Q: What does DFT (PBEsol) give for Y2Ru3RhB4C2 (space group C222)?
A: The enthalpy of formation is -0.4 eV per atom.

Q: What does HISS give for neptunium triiodide (space group P63/m)?
A: The harmonic mean of the directional hole effective masses is 0.710 m₀ and the largest on-site spin moment is 3.919 μB.

Task: estimate the hybrid DFT (HSE06) result for MnCoNbSi2 (space group I-4m2) (remark: not the ground state).
Answer: magnetic moment 1.0 Bohr magnetons per atom

Task: estimate the hybrid DFT (HSE06) result for palladium(II) selenide (space group P63/mmc) (remark: doubtful).
Answer: ⟨vF⟩ 5.591 10⁵ m/s

Task: estimate the DFT (r2SCAN) result for Fe3Ge (space group Pm-3n).
Answer: enthalpy of formation -0.1 eV per atom

Task: estimate the M06-SX result for plutonium diselenide (space group P4/nmm).
Answer: calculated band gap 0.0 eV

Q: What does DFT-LDA give for AlCu5NiRu (space group Pmm2)?
A: The D(E) averaged from about 0.2 eV below to about 0.2 eV above EF is 0.765 states/eV per atom.

Q: What does DFT (PBEsol) give for CrO4Sc (space group I41/amd) (started as I41/amd) (remark: doubtful: differences from other cells or methods may come from unequal k-meshes, smearings or other settings)?
A: The largest on-site spin moment is 0.719 μB.

Q: What does DFT (PBEsol) give for Au2InGaS4 (space group I-42m)?
A: The enthalpy of formation is -0.3 eV per atom.

Q: What does hybrid DFT (HSE06) give for Nb2O8Sr3 (space group R-3m)?
A: The calculated direct gap Eg,dir is 5.889 eV.

Task: estimate the hybrid DFT (HSE06) result for HfNbSi2TaW (space group Cm).
Answer: D(E) averaged from about 0.4 eV below to about 0.4 eV above EF 0.468 states/eV per atom

Q: What does PET-OMat-S (machine-learned potential) give for Co2Er3Zn (space group P4/mmm)?
A: The enthalpy of formation is -0.3 eV per atom.

Task: estimate the hybrid DFT (HSE06) result for PdTe5 (space group C2/m) (-2% biaxial strain in the (001) plane).
Answer: calculated band gap 0.0 eV

Task: estimate the DFT (PBEsol) result for Al6CuIr2Pt3 (space group Cmmm).
Answer: cell volume per atom 14 Å³/atom

Task: estimate the DFT-LDA result for Cd2HgSSe2 (space group P-3m1).
Answer: calculated band gap 0.0 eV

Experiment gives GaN (P63mc) a volume of 11.52 Å³/atom (diffraction).
Task: estimate the PET-MAD-S 1.6 (machine-learned potential) result for rock-salt gallium nitride.
Answer: cell volume per atom 9 Å³/atom

Task: estimate the hybrid DFT (HSE06) result for AlAsMgSe (space group R3m).
Answer: calculated direct gap Eg,dir 2.702 eV

Q: What does DFT (r2SCAN) give for C8Si4TaTi3 (space group R3m) (at 4 GPa)?
A: The calculated band gap is 0.0 eV.

Q: What does hybrid DFT (HSE06) give for UPt4B (space group P6/mmm) (+1% biaxial strain in the (11-20) plane) (remark: doubtful: the cells may be in different spin or electronic states, so their differences needn't come from the stated change)?
A: The magnetic moment is 0.4 Bohr magnetons per atom.

Q: What does DFT (r2SCAN) give for Cu2O4Sn (space group C2/m) (on the lattice of Cd2SnO4)?
A: The D(E) averaged from about 0.2 eV below to about 0.2 eV above EF is 0.819 states/eV per atom.

Q: What does DFT (r2SCAN) give for BaCa3S4 (space group P4/mmm) (remark: without LO-TO splitting)?
A: The ω_max(Γ) is 295 1/cm.

Q: What does r²SCAN+D3(BJ) give for C10H6N4O4 (space group Fmmm)?
A: The frequency of the lowest Γ-point optical mode (negative values denote imaginary frequencies) is 87.20 1/cm.

Q: What does M06-2X give for C5H5Cl3Zr (space group P21/m) (at 1.5 GPa)?
A: The calculated direct gap Eg,dir is 7.234 eV.

Q: What does DFT (r2SCAN) give for MnFeCu2Te4 (space group P-42m)?
A: The D(E) averaged from about 0.4 eV below to about 0.4 eV above EF is 0.514 states/eV per atom and the largest on-site spin moment is 3.907 μB.